r2SCAN meta-GGA gives Ba2 Cl2 O2 Zn1 (space group I4/mmm) a cell volume per atom of 20 Å³/atom. r2SCAN meta-GGA gives LiAuS2 (space group C2/m) a total magnetic moment per atom of 0.0 Bohr magnetons per atom. r2SCAN+U predicts that F6 Mn1 Na1 Rb2 (space group I4/mmm) has a bulk modulus of 47 GPa. r2SCAN meta-GGA predicts that thorium brannerite (ThTi$_2$O$_6$) has a ρ$_{calc}$ of 6.07 g/cm³, a decomposition energy ΔE$_d$ (compound minus competing phases) of 0 meV per atom and a cohesive energy per atom of 7.21 eV/atom. In the lab, ThTi2O6 (C2/m) shows a density of 6.08 g/cm³ (β, brannerite, single crystal, from lattice constants, X-ray). r2SCAN+D4 gives NH4PCl4 (space group C2/m) a ρ$_{calc}$ of 1.56 g/cm³. PBE0 predicts that cubic cesium lead trifluoride has a theoretical min. direct gap of 4.60 eV, a ρ$_{calc}$ of 5.72 g/cm³ and a decomposition energy ΔE$_d$ (compound minus competing phases) of 9 meV per atom. In experiments on it, the density is 6 g/cm³. GGA-PBE predicts that KI (space group P63/mmc) has a cell volume per atom of 57 Å³/atom. Experiment gives KI (Fm-3m) a volume of 44.09 Å³/atom (diffraction). r2SCAN meta-GGA predicts that barium titanium oxide (BaTiO$_3$) (space group P-3m1) has a total magnetic moment per atom of 0.0 Bohr magnetons per atom. r2SCAN+rVV10 gives Cl3 Na1 O4 Ta2 (space group I4/mmm) a ρ$_{calc}$ of 5.02 g/cm³, a decomposition energy ΔE$_d$ (compound minus competing phases) of 89 meV per atom and a cohesive energy per atom of 5.81 eV/atom. r2SCAN meta-GGA gives Cs2TeO3 (space group P321) an enthalpy of formation of -1.6 eV/atom. r2SCAN meta-GGA predicts that α-VIr (remark: the magnetic order is undecided) has a total magnetic moment per atom of 0.0 Bohr magnetons per atom. r2SCAN+U gives Ba1 K2 Mn1 O9 Ru2 (space group R-3m) a maximum local magnetic moment of 2.55 μ_B, a magnetisation μ$_{0M}$ of 0.00 T and an energetic preference for ferromagnetism over the lowest-lying alternative ordering of -254 meV per magnetic atom. r2SCAN meta-GGA gives B1 Ba2 O6 Ru1 (space group R-3m) (remark: the magnetic order is undecided) a maximum local magnetic moment of 1.31 μ_B and a magnetisation μ$_{0M}$ of 0.00 T. GGA-PBE gives As1 Cl1 Eu1 (space group Pnma) a cell volume per atom of 26 Å³/atom. r2SCAN+D4 gives LuAc3Te6 (space group R-3c) a theoretical band gap of 1.4 eV. optB86b-vdW predicts that PdBrCl (space group P-1) has a theoretical band gap of 0.4 eV. HSE06 hybrid DFT gives cubic zirconium oxide (space group Fm-3m) a total magnetic moment per atom of 0.0 Bohr magnetons per atom. r2SCAN+rVV10 gives Lu1 N3 W1 (space group R3c) a cell volume per atom of 12 Å³/atom. GGA-PBE gives Au8 Dy3 In5 (space group Pm-3m) (remark: 4f moments left out) a total magnetic moment per atom of 0.0 Bohr magnetons per atom. r2SCAN+U predicts that CaNi(SeO3)2 (space group P-1) has a theoretical band gap of 3.8 eV. r2SCAN+U predicts that Fe1 La1 Na2 O6 (space group P2$_1$/m) (remark: the crystal is unstable) has a ΔE for O$_2$ release of -3.14 eV per molecule. HSEsol predicts that ordered ZrBr$_{0.5}$Cl$_{1.5}$ (space group R3m) has a total magnetic moment per atom of 0.0 Bohr magnetons per atom. r2SCAN+rVV10 gives NaBC (space group P63/mmc) (remark: without LO-TO splitting) a highest optical phonon frequency at Γ of 1075 cm^-1. r2SCAN meta-GGA predicts that Br3 Co1 Rb1 (space group P6$_3$/mmc) has a total magnetic moment per atom of 0.0 Bohr magnetons per atom. GGA-PBE gives F6 K2 Ni1 Pd1 (space group Fm-3m) an enthalpy of formation of -2.0 eV/atom. r2SCAN+rVV10 gives CuBrCl (space group P21) a theoretical min. direct gap of 0.76 eV. r2SCAN meta-GGA predicts that ReGeAs (space group P21/m) has an enthalpy of formation of 0.0 eV/atom. r2SCAN+D3 gives cesium monoantimonide (CsSb) (space group P2$_1$2$_1$2$_1$) a cell volume per atom of 47 Å³/atom. Experimentally, it has a volume of 46.16 Å³/atom (diffraction). r2SCAN+U+rVV10 gives Co1 O4 Te1 (space group P2$_1$/c) a total magnetic moment per atom of 0.0 Bohr magnetons per atom. r2SCAN meta-GGA predicts that cesium tetrafluoroargentate(III) (CsAgF$_4$) (space group I4/mcm) has a theoretical min. direct gap of 2.46 eV. r2SCAN meta-GGA predicts that Co3 Mn1 (space group R-3m) has an enthalpy of formation of -0.1 eV/atom. HSE06+D3 gives Sb2TeSe2 (space group R3m) a total magnetic moment per atom of 0.0 Bohr magnetons per atom.